DFT results

compound, space group, case, theory, result, experiment
RuCo4Si10, Immm, ε_biax = +0.75% in the (001) plane, PBE, lattice constant a 3.835 Å; lattice constant b 5.543 Å; lattice constant c 18.88 Å; density 5.112 g/cm³; mean distance to the nearest neighbour 2.333 Å; shortest distance from Co to its first shell of neighbours 2.322 Å, -
AuHgSn8, C222, -0.8% strain applied along the [100] axis, PBE, lattice constant a 6.700 Å; lattice constant b 12.07 Å; lattice constant c 6.735 Å; density 8.216 g/cm³; mean distance to the nearest neighbour 2.930 Å; shortest distance from Hg to its first shell of neighbours 3.015 Å, -
PbGeBiAs, R3m, -, rev-vdW-DF2, lattice constant a 3.668 Å; lattice constant c 29.88 Å; density 8.065 g/cm³; mean distance to the nearest neighbour 2.678 Å; shortest distance from Ge to its first shell of neighbours 2.448 Å; longest distance from Ge to its first shell of neighbours 2.448 Å, -
NaH2AlCO5, Imma, -, PBEsol, lattice constant a 5.593 Å; lattice constant b 6.743 Å; lattice constant c 10.27 Å; density 2.470 g/cm³; mean distance to the nearest neighbour 1.341 Å; shortest distance from Na to its first shell of neighbours 2.357 Å, "a = 5.585, b = 6.759, c = 10.425 Å (diffraction, on the paper's own axes), density = 2.44 g/cm³ (dawsonite, specific gravity)"
Ba3HfTi2O9, Amm2, -, r2SCAN, lattice constant a 12.05 Å; lattice constant b 5.800 Å; lattice constant c 5.830 Å; density 6.769 g/cm³; mean distance to the nearest neighbour 2.108 Å, -
VCl2, C2/m, ε_biax = +1.5% in the (001) plane, PBE+D3(BJ), lattice constant a 5.916 Å; lattice constant b 3.636 Å; lattice constant c 5.724 Å; density 3.288 g/cm³; mean distance to the nearest neighbour 2.456 Å; shortest distance from V to its first shell of neighbours 2.456 Å, unstrained VCl2 (P-3m1): density = 3.09 g/cm³ (293 K)
Zr2HfSe6, I4/mmm, P = 6 GPa, r2SCAN, lattice constant a 4.554 Å; lattice constant c 19.31 Å; density 6.922 g/cm³; mean distance to the nearest neighbour 2.783 Å; mean distance from the Se site to its 4 nearest neighbours 2.788 Å, -
marcasite-type CuSe2, -, -, PBE, lattice constant a 5.053 Å; lattice constant b 6.242 Å; lattice constant c 3.811 Å; density 6.120 g/cm³; mean distance to the nearest neighbour 2.440 Å, "a = 5.103, b = 6.292, c = 3.812 Å (diffraction, on the paper's own axes)"
TaWCN, Cm, -, PBEsol, lattice constant a 7.609 Å; lattice constant b 2.920 Å; lattice constant c 5.059 Å; density 15.41 g/cm³; mean distance to the nearest neighbour 2.176 Å; β of the conventional cell 131.5 °, -
Ni3Cu3Sn2, R3m, -, PBE, lattice constant a 4.263 Å; lattice constant c 20.99 Å; density 9.112 g/cm³; mean distance to the nearest neighbour 2.587 Å, -
CdHgSSe, R3m, -, PBEsol, lattice constant a 4.234 Å; lattice constant c 20.70 Å; density 6.574 g/cm³; mean distance to the nearest neighbour 2.555 Å, -
Tl6AsSbO6, Cm, -, PBE, lattice constant a 7.015 Å; lattice constant b 9.050 Å; lattice constant c 10.45 Å; density 7.748 g/cm³; mean distance to the nearest neighbour 2.188 Å; β of the conventional cell 101.2 °, -